ZnSe, (110) film, about 8 Å thick, with Te for the outermost Se / HSE06 / calculated smallest valence-to-conduction band gap at the same k-point 2.610 eV
trigonal indium gallium nitride InGaN$_{2}$(11$\bar{2}$0) slab (P3m1), t$_{film}$ = 5.0 Å / HSE06@PBE / calculated smallest valence-to-conduction band gap at the same k-point 1.625 eV; vs observed: In0.5Ga0.5N (alloy, wurtzite, P63mc): band gap 1.75 eV (film, 295 K, optical absorption)
rhombohedral scandium indium nitride ScInN$_{2}$ (R$\bar{3}$m) / r2SCAN / calculated smallest valence-to-conduction band gap at the same k-point 1.823 eV
tetragonal barium zirconium oxide BaZrO$_{3}$ (I4/mcm) / PBEsol / calculated smallest valence-to-conduction band gap at the same k-point 3.141 eV; vs observed: BaZrO3 (cubic perovskite, Pm-3m): smallest direct gap 4.86 eV (UV-visible transmittance)
rhombohedral indium gallium sulfide InGaS$_{3}$(11$\bar{2}$0) slab (R3c), t$_{film}$ = 9.7 Å / PBE / calculated smallest valence-to-conduction band gap at the same k-point 1.003 eV; vs observed: bulk InGaS3 (P61): band gap 2.73 eV (imaging spectroscopic ellipsometry)
trigonal AlGa$_{2}$P$_{2}$As(11$\bar{2}$0) slab (P3m1), t$_{film}$ = 3.9 Å / HSE06@PBE / calculated smallest valence-to-conduction band gap at the same k-point 2.766 eV
gamma-TeO2 (P212121), (001) surface, 17.6 Å film / HSE06@PBE / calculated smallest valence-to-conduction band gap at the same k-point 4.192 eV; vs observed: bulk TeO2 (alpha-TeO2 (paratellurite), P41212): smallest direct gap 3.79 eV (powder, diffuse reflectance spectroscopy)
trigonal tin lead sulfide Sn$_{2}$PbS$_{3}$(10$\bar{1}$0) slab (P$\bar{3}$m1), t$_{film}$ = 10.8 Å / PBE / calculated smallest valence-to-conduction band gap at the same k-point 0.442 eV